We ran r2SCAN+D3(BJ) on Ca2SbTaO6 (I4/m) (at 6 GPa) and found that its mean atomic volume is 13.0 A^3/atom. We ran PBE on InGaPAs (P1) (P1 order with 58% unlike pairs) and found that its ΔH_f is -0.29 eV per atom. We ran r²SCAN on AlCu2Co2 (Imm2) (ε_[100] = -1.5%, uniaxial) and found that its N(E) within ~0.2 eV of E_F is 0.538 states/eV per atom, its spin polarisation of the electronic states near the Fermi level is -47.18 % and its largest local spin magnetic moment μ_spin is 1.796 Bohr magnetons. We ran PET-OMat-S (machine-learned potential) on Sn4ZnMgO10 (Amm2) (biaxial ε_∥ = +2%, (001) plane) and found that its mean atomic volume is 13.9 A^3/atom. We ran GW (G₀W₀@PBE) on AlGaCu2O4 (P-3m1) and found that its calculated bandgap is 2.33 eV. As measured, CuAl0.5Ga0.5O2 (alloy, R-3m) has a band gap of 2.84 eV (optical absorption). We ran PET-MAD-S 1.6+D3(BJ) (machine-learned potential) on Al2AsSb (P-4m2) and found that its polycrystalline shear modulus in the Voigt-Reuss-Hill approximation is 33.44 GPa, its Young's modulus E in the Hill approximation is 84.55 GPa, its second-order elastic constant C11 is 110.0 GPa, its second-order elastic constant C12 is 23.94 GPa, its second-order elastic constant C13 is 44.84 GPa and its second-order elastic constant C33 is 90.61 GPa. When AlN (F-43m) (biaxial ε_∥ = -1.6%, (110) plane) is calculated with MEAM (force field), the E_strained − E_unstrained is 5.131 meV per atom and the direction-averaged in-plane stress σ_ip (positive for tension) is -4.310 GPa. We ran PBEsol on Nb3TiN4 (P-6m2) (on the lattice of Nb3VN4) and found that its N(E) within ~0.2 eV of E_F is 0.338 states/eV per atom. We ran r²SCAN on Te (Pm-3m) and found that its bulk elastic modulus is 55 GPa. When Te (P3221) is measured, the bulk modulus is 19 GPa. When In5Ga3S8 (C2) is calculated with HSE06@PBE, the calculated minimum direct energy gap is 1.467 eV. When Ruddlesden–Popper Ti2Sr3O7 is calculated with r²SCAN, the directional harmonic mean hole mass ⟨1/m_h*⟩⁻¹ is 1.421 m_0. We ran r²SCAN on Al2InN3 (P63mc) and found that its effective mass of electrons is 0.24 m_0. When AuLi2KO2 (Ama2) is calculated with MACE-MPA-0 (machine-learned potential), the ΔH_f is -1.19 eV per atom. We ran PBEsol on BiTe (R-3m) (biaxial ε_∥ = +2.25%, (0001) plane) and found that its N(E) within ~0.2 eV of E_F is 0.604 states/eV per atom and its direction-averaged in-plane stress σ_ip (positive for tension) is 1.341 GPa. We ran GLLB-SC on galena (PbS) (Fm-3m) and found that its effective mass of electrons is 0.20 m_0. As measured, PbS (Fm-3m) has an electron mass of 0.16 m_e (300 K, n-type, 1-17e17 cm-3, apparent Faraday mass assuming spherical energy surfaces, Faraday rotation). When a 2D form of CuSnO2 (-1.6% uniaxial strain along the shortest lattice vector) is calculated with PBE, the E_strained − E_unstrained is 1.698 meV per atom and the uniaxial stress (tension positive) is -0.893 N/m.